Computed values

orthorhombic SnCu$_3$ (space group Cmcm, orthorhombic); r²SCAN; shear modulus 48 GPa; E 127 GPa [experiment: shear modulus = 46.7 GPa (by the pulse-echo method), Young's modulus = 123.2 GPa (by the pulse-echo method)]
hexagonal Ti$_2$P (space group P$\bar{6}$2m, hexagonal), (10$\bar{1}$0) facet; r²SCAN (remark: on (10−10), with the saddle 0.86 eV below the gas); dissociative adsorption barrier of gas-phase H$_2$O (r2SCAN) 0.00 eV
Mg2BiN (space group Cmcm); r²SCAN; cell volume per atom 18.9 Å³ per atom
MnIr2 (space group C2/m); r²SCAN; ΔE$_f$ -0.28 eV per atom
cubic pyrochlore scandium digermanate; HSEsol; theoretical smallest direct gap 5.77 eV; crystallographic density D$_x$ 5.34 g/cm^3; E$_{compound}$ − E$_{competing}$ phases -11 meV/atom
La4Bi3 (space group I-43d), (211) surface; r²SCAN (remark: on the first side of (211), nearest to La); r²SCAN barrier height ΔE‡ for dissociating adsorbed H$_2$ 0.07 eV; H$_2$ dissociated-state energy with the fragments next to each other (r2SCAN meta-GGA) -1.54 eV; E$_{TS}$ for H$_2$ dissociation in r2SCAN -0.14 eV
hexagonal Hf$_3$GaN$_2$ (space group P6$_3$/mmc, hexagonal); PBEsol; cell volume per atom 13.8 Å³ per atom
CaAl2Br8 (space group C2/m), Na on Ca's site; the study of a defect (r²SCAN+rVV10, along one configuration coordinate); full width at half maximum of the defect emission at 300 K 0.61 eV; Huang-Rhys factor of the defect 50.5